Calculated properties

[GGA-PBEsol] chalcopyrite CuGaSe₂ (space group I4̄2d, no. 122), under biaxial strain of +1.6% in the (110) plane, other dimensions fixed (remark: doubtful: the gap is so narrow that the bands may be crossed or inverted): calculated direct gap E_g,dir = 0.043 eV; vs experiment: unstrained CuGaSe2 (I-42d): band gap 1.6 eV
[HSE06 hybrid DFT] orthorhombic HfO₂ (space group Pbcn, no. 60), under uniaxial strain of -1.5% in the [001] direction: calculated direct gap E_g,dir = 6.455 eV, E_strained − E_unstrained = 2.167 meV atom⁻¹, longitudinal stress in uniaxial tension (+) or compression (−) = -3.585 GPa; vs experiment: unstrained HfO2 (monoclinic, P21/c): smallest direct gap 5.61 eV (powder, 300 K, diffuse reflectance)
[r2SCAN+D3(BJ)] monoclinic CdSbO₂F (space group P2₁/m, no. 11), under uniaxial strain of +2% in the [010] direction: calculated direct gap E_g,dir = 2.596 eV
[HSE06 hybrid DFT] tetragonal Zn₂TiO₄ (space group P4₃22, no. 95): calculated direct gap E_g,dir = 4.215 eV; vs experiment: Zn2TiO4 (cubic inverse spinel, Fd-3m): optical gap 3.44 eV (direct Tauc plot, phase assigned within multiphase powder, diffuse reflectance Tauc plot)
[vdW-DF2] trigonal ScBiGa₂O₆ (space group P3̄, no. 147): calculated direct gap E_g,dir = 2.422 eV
[HSE06 hybrid DFT] cubic Hf₃N₄, under uniaxial strain of +2.4% in the [111] direction: calculated direct gap E_g,dir = 1.962 eV, directional harmonic mean hole mass ⟨1/m_h*⟩⁻¹ = 0.528 m0, longitudinal stress in uniaxial tension (+) or compression (−) = 6.241 GPa; vs experiment: unstrained Hf3N4 (cubic (c-Hf3N4), I-43d): band gap 1.8 eV
[LMBJ] alpha-B (space group R3̄m, no. 166): calculated direct gap E_g,dir = 2.034 eV; vs experiment: B (amorphous): smallest direct gap 2.08 eV (298 K, onset of direct absorption, tentative assignment, 0.37 um film, optical absorption)
[GW (G0W0@r2SCAN)] rhombohedral K₄CdCl₆ (space group R3̄c, no. 167), biaxially strained by -3% in the (0001) plane: calculated direct gap E_g,dir = 6.944 eV
[rev-vdW-DF2] rhombohedral BSe (space group R3̄m, no. 166): calculated direct gap E_g,dir = 2.907 eV
[HSE06 hybrid DFT] tetragonal Sn₂TiO₄ (space group P4₂/mbc, no. 135), biaxially strained by +1.5% in the (001) plane: calculated direct gap E_g,dir = 2.089 eV; vs experiment: unstrained Sn2TiO4 (P42/mbc): band gap 1.5 eV (powder, surface photovoltage spectroscopy)
[rev-vdW-DF2] C7H8O2Te (space group P-1), +1.5% uniaxial strain along [010], other dimensions held (remark: doubtful: a control may not isolate what it is meant to, or may not be quite as described): calculated direct gap E_g,dir = 2.133 eV
[HSE06 hybrid DFT] triclinic ordered Ag₂Si₀.₅Ge₀.₅S₃ (space group P1, no. 1), under uniaxial strain of +2% in the [100] direction, other dimensions fixed: calculated direct gap E_g,dir = 1.899 eV